Computed values

NiIrCrTa in Pmmm, no. 47 was studied in DFT-PBEsol, where its volume equals 13.2 Å³ per atom.

L12 Cu3Pd (-3% uniaxial strain along [111]) was studied in MEAM (force field), where its volume equals 11.9 Å³ per atom. Measurements on unstrained Cu3Pd (Pm-3m) find a volume of 12.56 Å³/atom (diffraction).

Bi2Au3KRb2 in R-3m, no. 166 was studied in PET-OMat-S (machine-learned potential), where its volume equals 35.9 Å³ per atom.

Within TM, Ti4SnC2Se in P-6m2 is found to have a volume of 14.0 Å³ per atom.